| Formula | Space group | System | Functional | Remark | Result | measured |
|---|---|---|---|---|---|---|
| (110)-oriented SrCu₂N₂ surface | No. 10 | 12.5 Å thin film | r²SCAN | - | calculated band gap 0.00 eV | - |
| Cs₂KRbS₆ | No. 8 | - | GGA-PBEsol | - | calculated band gap 1.38 eV | - |
| (10-10)-oriented TiReSi surface | No. 189 | 13.7 Å thin film | GGA-PBEsol | - | calculated band gap 0.00 eV | - |
| ordered Zn₀.₂₅Cd₀.₇₅O | No. 215 | - | GGA-PBE | - | crystal density 6.202 g/cm3; nearest-neighbor distance averaged over all atoms 2.090 Å; length of lattice vector a 4.999 Å; mean Zn–neighbor distance (4 nearest neighbors) 2.011 Å; mean Cd–neighbor distance (4 nearest neighbors) 2.221 Å | - |
| B6N3AsP2 | Cm | - | GFN1-xTB (tight binding) | - | DOS within ~0.4 eV of EF 0.000 states/eV per atom | - |
| wurtzite MgSe | - | - | GGA-PBEsol | - | calculated band gap 2.52 eV | MgSe (zincblende, F-43m): band gap = 4.0 eV |
| orthorhombic BaPbO₃ | - | - | r²SCAN | - | ΔEf -1.96 eV/atom | - |
| ordered InP₀.₄As₀.₆ | No. 5 | - | GFN1-xTB (tight binding) | - | atomic volume 27.4 Å³ per atom | - |
| BeCd₂SSe₂ | No. 44 | - | PET-OMat-S (machine-learned potential) | - | ΔEf -0.65 eV/atom | - |
| ScPdSb | No. 44 | with +0.75% equibiaxial strain parallel to (110) in the ordered crystal's frame | mBJ | - | calculated widest DOS gap near the Fermi level EF 0.247 eV; calculated occupied-unoccupied gap 0.247 eV | unstrained ScPdSb (F-43m): band gap = 0.23 eV |
| (11-20)-oriented SbAs surface | No. 160 | 10.1 Å thin film | LDA | doubtful: it includes the strain energy of another functional's geometry | surface energy per unit area 0.74 J m-2 | - |
| (10-11)-oriented dhcp Al surface | - | 7.8 Å thin film | GGA-PBEsol | doubtful: it includes the strain energy of another functional's geometry | surface energy per unit area 1.09 J m-2 | Al (fcc, Fm-3m): mean surface energy = 1.085 J/m² (polycrystal) |
| (11-20)-oriented SrFCl surface | No. 194 | 4.1 Å thin film | GGA-PBEsol | - | calculated Eg^dir 5.645 eV | - |
| (110)-oriented gamma-TiAl surface | - | 16.0 Å thin film | WC | - | DOS within ~0.2 eV of EF 0.998 states/eV per atom | - |
| HfMoAs4 | Cm | (010) surface, 8.4 Å film | optB88-vdW | - | work function Φ 4.65 eV | - |
| KAg₃Se₂ | No. 12 | - | GGA-PBEsol | - | length of lattice vector a 16.26 Å; unit-cell parameter b 4.294 Å; c-axis lattice parameter 8.692 Å; crystal density 6.274 g/cm3; nearest-neighbor distance averaged over all atoms 2.723 Å; interaxial angle β in the conventional cell 114.8 ° | a = 16.61, b = 4.384, c = 8.759 Å (crystal structure determination, on the paper's own axes) |
| orthorhombic WTe₂ | - | 2D form, layer count 2 | PBE+D3(BJ) | - | calculated band gap 0.00 eV | WTe2 (6-layer polytype, Pmn21): band gap = 0.03 eV (film, doped, 2 layers, 10 K, ARPES) |
| LuGaO₃ | No. 161 | - | GGA-PBEsol | - | low-frequency dielectric constant 15.4 | - |
| (010)-oriented Na₃AlGeSe surface | No. 46 | 13.8 Å thin film | HSE06@PBE | - | EA 1.91 eV | - |
| orthorhombic TiNiSi | Pnma | Ge substituting for Si, 1 in 8 | r²SCAN | doubtful: it includes the strain energy of another functional's geometry | energy of substitution 0.50 eV | - |
| ordered PtS₀.₅Se₁.₅ | No. 164 | neutral sulfur interstitial, 36-atom simulation cell, with respect to the elemental phases | SevenNet-l3i5 (machine-learned potential) | doubtful: it includes the strain energy of another functional's geometry | formation enthalpy 2.03 eV | - |
| Ti₂WMoS₈ | No. 156 | substitutional arsenic on the sulfur site (site 5 of 8), 1 out of 24 | r²SCAN | doubtful: it includes the strain energy of another functional's geometry | energy of substitution 2.12 eV | - |
| CuAl | - | film, in (110) orientation,, thickness ~10 Å, Bi replacing the outermost Al atoms | PBE+D3 | - | calculated band gap 0.00 eV | - |
| CoNi2Si6 | I4/mmm | - | LDA | - | DOS within ~0.2 eV of EF 0.174 states/eV per atom | - |